Computed values

InBr (Fm-3m) by r2SCAN => cell volume per atom 36.4 Å³/atom [expt.: InBr (Cmcm): volume = 32.67 Å³/atom (diffraction)]
CaC2-type barium peroxide by PBEsol => formation enthalpy -1.99 eV/atom [expt.: formation enthalpy = -634.3 kJ/mol (single crystal, 298 K)]
SmThN2Br (P3m1), temperature: 300, mass of: Br, mass: 35.5 by Boltzmann equation in PET-OMat, on a structure that the potential relaxed and DFT didn't, with Br's mass set to 35.5 => average lattice thermal conductivity at 300 K from the Boltzmann transport equation (machine-learned potential, mass of one element changed) 7.37 W/mK, phonon thermal conductivity κ_ph in the best heat-conducting direction at 300 K with the mass of one atomic species altered (Boltzmann transport, machine learning interatomic potential) 10.36 W/mK, smallest eigenvalue of κ_lat (MLIP, phonon BTE, T = 300 K, one element's mass altered) 1.40 W/mK, lattice thermal conductivity anisotropy ratio κ_max/κ_min at 300 K (BTE, machine-learned potential, one element's mass changed) 7.41, directionally averaged lattice thermal conductivity of the isotopically pure crystal at 300 K from the Boltzmann transport equation using a machine-learned interatomic potential, with a modified mass for one element 7.48 W/mK, average phonon linewidth-to-frequency ratio at 300 K from the Boltzmann transport equation using a machine-learned potential with the mass of one element altered 1.5 %
Al2MgTe4 (I-42m, tetragonal) by r2SCAN+rVV10 (remark: without LO-TO splitting) => highest phonon wavenumber at q = 0 (without LO–TO splitting) 361 1/cm